Computed values

Formula	Symmetry	System	measured	Functional	Remark	Result
In3Ga2Sb5	R3m	-3% biaxial strain in the (0001) plane	-	DFT (PBEsol)	-	density of states within about 0.2 eV of the Fermi level 0.041 states/eV per atom; energy relative to the unstrained cell 18.17 meV/atom; mean in-plane stress, positive in tension -3.104 GPa
InGaSe2	R3m	+3.6% uniaxial strain along [11-20]	-	PBE+D3(BJ)	-	energy relative to the unstrained cell 6.295 meV/atom; uniaxial stress, positive in tension 2.106 GPa
Hf2TiNbN4	Imma	Imma order with 46% unlike pairs	-	r2SCAN meta-GGA	-	density of states within about 0.4 eV of the Fermi level 0.355 states/eV per atom; energy relative to the P2/m order 0.445 meV/atom
tetragonal BaTiO3	P4mm	-	band gap 3.2 eV (tetragonal, approximate)	GLLB-SC	-	theoretical band gap 3.84 eV
CoCrCl6	-	two-dimensional structure, +2% uniaxial strain along a shortest lattice vector	-	DFT (PBEsol)	-	ionization potential 6.43 eV
wurtzite aluminum nitride	-	-	volume 10.43 Å³/atom (diffraction)	MS2	-	volume 10.5 Å³ per atom
PbMgS2	P3m1	-	-	r2SCAN+rVV10	-	volume 27.8 Å³ per atom
CaH2	Fm-3m	at 3 GPa	-	DFT (PBEsol)	without LO-TO splitting	top optical phonon 990 cm⁻¹
Ge3Si5	P3m1	-0.5% biaxial strain in the (0001) plane	-	WC	-	theoretical band gap 0.28 eV
Ag3Cu4Al3	P3m1	+4.5% biaxial strain in the (0001) plane	-	PBE+SOC	-	density of states within about 0.2 eV of the Fermi level 0.279 states/eV per atom
ZrTi3N4	Cmmm	+1.6% biaxial strain in the (001) plane	-	DFT (PBE)	-	density of states within about 0.2 eV of the Fermi level 0.444 states/eV per atom; energy relative to the unstrained cell 8.501 meV/atom; mean in-plane stress, positive in tension 8.162 GPa
gold dioxide (AuO2)	Fm-3m	-	-	PBE+D3(BJ)	-	density 11.04 g/cm³; mean distance to the nearest neighbour 2.236 Å; lattice constant a 5.164 Å; shortest distance from Au to another atom 2.236 Å